{"formula": "Ca2PtO4", "sg": "Cmmm", "xc": "DFT (PBEsol)", "average volume per atom [Å^3/atom]": 14.2}
{"formula": "BeCuAuSiSe4", "sg": "I-4", "xc": "DFT (r2SCAN)", "average volume per atom [Å^3/atom]": 21.0}
{"formula": "Ga5N2P2As", "sg": "Imm2", "xc": "DFT-LDA", "remark": "doubtful: it includes the strain energy of another functional's geometry", "heat of formation [eV per atom]": -0.33}
{"formula": "YSF", "sg": "Pnma", "case": "-2% (001) biaxial strain", "xc": "M08-SO", "calculated minimum vertical band gap [eV]": 6.890}
{"formula": "RhAl3", "sg": "Pm-3n", "xc": "MS-B86bl", "remark": "doubtful: it includes the strain energy of another functional's geometry", "heat of formation [eV per atom]": -0.64}
{"formula": "RbMg4SbBi2", "sg": "P4/mmm", "xc": "DFT (r2SCAN)", "minimum optical phonon frequency ω_min at the Γ point (imaginary modes negative) [1/cm]": 43.67}
{"formula": "ordered Sn0.5Ge0.2Si0.3", "sg": "R3m", "case": "at 1 GPa", "xc": "DFT (r2SCAN)", "minimum optical phonon frequency ω_min at the Γ point (imaginary modes negative) [1/cm]": 30.44}
{"formula": "L10 CoPt", "case": "under uniaxial strain of -1.2% in the [110] direction", "xc": "hybrid DFT (HSE06)", "near-Fermi-level density of states (DOS, window half-width ≈ 0.2 eV) [states/eV per atom]": 0.392, "spin polarisation in the vicinity of the Fermi level [%]": -43.59, "highest spin moment of any atom [μ_B]": 2.357, "experimental value": "CoPt (P4/mmm): ordered moment 1.7 μB (for Co, on a powder)"}
{"formula": "TiMo5Si4", "sg": "P4/mmm", "xc": "r2SCAN+D3(BJ)-ATM", "heat of formation [eV per atom]": -0.14}
{"formula": "LiBiSSe", "sg": "R3m", "xc": "DFT (PBEsol)", "average volume per atom [Å^3/atom]": 22.1}
{"formula": "Pd2Zn3", "sg": "R-3m", "xc": "DFT (PBEsol)", "remark": "without LO-TO splitting", "top zone-centre optical mode [1/cm]": 214}
{"formula": "full-Heusler MnCo2Ge", "case": "under uniaxial strain of -0.8% in the [111] direction", "xc": "OFR2", "net magnetization [μB per atom]": 1.25, "experimental value": "unstrained MnCo2Ge (Fm-3m): saturation moment per atom 1.28 μB"}